Calculated properties

| compound | symmetry | case | theory | remark | result | experiment |
|---|---|---|---|---|---|---|
| C15 NaAu2 | - | at a pressure of 2.5 GPa | DFT (PBE) | - | Poisson's ratio νH in the Hill approximation 0.342; polycrystalline P-wave velocity 3.334 km s⁻¹; transverse elastic wave velocity in the polycrystal 1.634 km s⁻¹; Debye temperature derived from elastic moduli 200.7 K | - |
| Li2Bi | No. 227 | - | TPSS | doubtful: it includes the strain energy of another functional's geometry | ΔHf -0.22 eV atom⁻¹ | - |
| CdTe | - | uniaxially strained by -1% along [001] | HSE06 hybrid DFT | - | calculated minimum direct band gap 1.141 eV | unstrained CdTe (cubic, F-43m): band gap = 1.44 eV (direct) |
| Ni9Al2Ge | No. 123 | - | DFT (PBEsol) | - | calculated band gap 0.00 eV | - |
| Ti2RhGa | No. 47 | - | DFT (PBEsol) | - | ΔHf -0.62 eV atom⁻¹ | - |
| O3-NaCrO2 | R-3m | -2% uniaxial strain along [1-100] | DFT (PBEsol) | not the ground state | lowest q = 0 optical phonon frequency ν_opt (minus sign if imaginary) 186.0 1/cm | - |
| ordered Sn0.375Ge0.375Si0.25 | No. 156 | ε_biax = -1% in the (11-20) plane | DFT (PBEsol) | - | lattice parameter a 4.165 angstrom; length of lattice vector c 13.66 angstrom; mass per unit volume 5.056 g/cc; mean NN distance 2.517 angstrom; shortest Si–neighbor distance in the first coordination shell 2.360 angstrom; maximum first-shell Si–neighbour separation r_max 2.573 angstrom | - |
| GeSc2Se2Te2 | No. 44 | at a pressure of 3 GPa | DFT (PBE) | - | maximum first-shell Ge–neighbour separation r_max 3.066 angstrom; ΔV/V0 -5.251 % | - |
| Cd5Sn | No. 155 | ε_biax = +2% in the (0001) plane | DFT (PBEsol) | - | out-of-plane strain ε⊥ for the (0001) orientation -2.122 % | - |
| MnFeNi2 | No. 47 | - | DFT (PBE) | - | V/N 11.8 Å3/atom | - |
| YPb2TaO6 | No. 25 | - | MACE-MPA-0 (machine-learned potential) | - | ΔHf -2.46 eV atom⁻¹ | - |
| beta-NiAl | - | uniaxially strained by +2% along [111], zero transverse strain | EAM (force field) | - | lowest q = 0 optical phonon frequency ν_opt (minus sign if imaginary) 298.5 1/cm | - |
| NaScHf2O6 | No. 121 | - | optB86b-vdW | - | calculated band gap 3.11 eV | - |
| ScGa5N6 | No. 8 | - | DFT (PBE) | - | mass per unit volume 5.398 g/cc; mean NN distance 1.975 angstrom; lattice parameter a 11.99 angstrom; b-axis lattice constant 3.269 angstrom; length of lattice vector c 7.752 angstrom; β angle of the conventional unit cell 104.8 degrees | - |
| t-Te | - | ε_biax = +2% in the (0001) plane | PET-OMat-S (machine-learned potential) | - | V/N 35.9 Å3/atom | unstrained Te (P3121): volume = 33.94 Å³/atom (diffraction) |
| La2GeBr2 | No. 166 | fixed La2GeI2 cell | r2SCAN+D3(BJ) | - | electron effective mass 0.53 m_0 | - |